Computed values

| crystal | space group | system | theory | remark | result | experiment |
|---|---|---|---|---|---|---|
| In2Te2Se | Cc, monoclinic | - | HSE | - | theoretical direct gap Eg^dir 1.70 eV | - |
| MoSe2 | P-6m2, hexagonal | - | r2SCAN+D4 | - | net magnetization 0.00 μB/atom | - |
| RaGa2 | P6/mmm, hexagonal | - | phonons alone in r2SCAN, at 300 K | - | r2SCAN electron mean free path at room temperature 3.8 nm | - |
| Cs6PdAu4H18 | I4/mmm, tetragonal | - | r2SCAN+rVV10 | - | E_f -0.27 eV/atom | - |
| LiAlO2 | Fmm2 | - | r²SCAN | - | clamped-ion dielectric permittivity ε(∞) 2.35; frequency of the lowest-lying optic mode at the zone centre 238 cm⁻¹; highest zone-centre phonon wavenumber with the longitudinal-optical (LO) correction 1004 cm⁻¹ | - |
| ScNb4GaSi3 | P21, monoclinic | - | r²SCAN | - | E_f -0.73 eV/atom | - |
| MgAl2As2Se2S2 | P-3m1, trigonal | temperature: 300 | r2SCAN+rVV10 | - | highest directional κL at room temperature (r2SCAN+vdW) 25.5 W/m-K; isotope-pure κph at room temperature, averaged over directions (BTE, r2SCAN) 18.27 W/m-K; 4-phonon to total scattering rate ratio for heat-carrying modes (phonon BTE, r2SCAN, 300 K) 9 %; Λ50 at room temperature (phonon BTE, r2SCAN) 69.5 nm; phononic thermal conductivity κph parallel to the crystallographic a axis at room temperature from the BTE at the r2SCAN level 25.54 W/m-K; κ_lat,b (300 K, BTE, r2SCAN) 25.54 W/m-K | - |
| Sr3SnSe2S2 | Fmm2 | - | HSE | - | E_f -1.81 eV/atom | - |
| LiRaF3 | R-3m, rhombohedral | - | r2SCAN+rVV10 | - | density ρ 7.23 g cm⁻³; energy relative to competing phases 8 meV atom⁻¹; cohesive energy 4.98 eV/atom | - |
| CsAuSe2 | C2/c, monoclinic | - | r²SCAN | - | clamped-ion dielectric permittivity ε(∞) 5.17 | - |
| SrGe2B2O8 | Pnma, orthorhombic | - | r²SCAN | - | theoretical direct gap Eg^dir 4.69 eV | - |
| Ba3Rh4Ge4 | I-43m, cubic | - | GGA-PBEsol | - | resistivity ρ at 300 K 78.8 μΩ cm | - |
| AgHg2AlS4 | I-42m, tetragonal | - | r²SCAN | - | average volume per atom 23.6 Å3/atom | - |
| CdNiO2 | R-3m, rhombohedral | - | r2SCAN+U | - | average volume per atom 11.0 Å3/atom | - |
| KBrO3 | R3m | - | r²SCAN | - | ε∞ (r2SCAN) 2.76 | - |
| ZrGeO4 | I41md, tetragonal | - | r²SCAN | without LO-TO splitting | highest Γ-point phonon frequency 830 cm⁻¹ | ZrGeO4 (I41/a): highest zone-centre phonon = 802 cm⁻¹ (powder, Raman spectroscopy) |
| Ba2Sb | I4/mmm | - | r²SCAN | - | average volume per atom 43.6 Å3/atom | - |
| Ca3AsN | Imma, orthorhombic | - | r²SCAN | - | clamped-ion dielectric permittivity ε(∞) 7.49 | - |
| CsBeI3 | Immm, orthorhombic | - | r2SCAN+rVV10 | - | density ρ 4.37 g cm⁻³; energy relative to competing phases -5 meV atom⁻¹; cohesive energy 2.95 eV/atom | - |
| ordered GeTe0.5Se0.25S0.25 | Cm, monoclinic | - | rev-vdW-DF2 | - | average volume per atom 24.8 Å3/atom | - |
| Li2CaSiO4 | Cm | - | DD-r2SCANH | - | energy by which the lowest direct gap exceeds the band gap with the DD-r2SCANH functional 0.10 eV | - |
| LaIr3In2 | P6/mmm, hexagonal | - | r²SCAN | - | E_f -0.39 eV/atom | - |
| Mn2IrPt | P4/mmm, tetragonal | - | GGA-PBE | - | site magnetic moment (max.) 3.27 Bohr magnetons; magnetization 0.00 T; absolute spin polarisation at the Fermi level 0.0 %; E(lowest non-FM order) − E(FM) -349 meV per magnetic atom | - |
| BaCu2 | P6/mmm | - | r²SCAN | - | r2SCAN square-wire resistivity ρ (w = 8 nm, T = 300 K) 30.4 μΩ cm | - |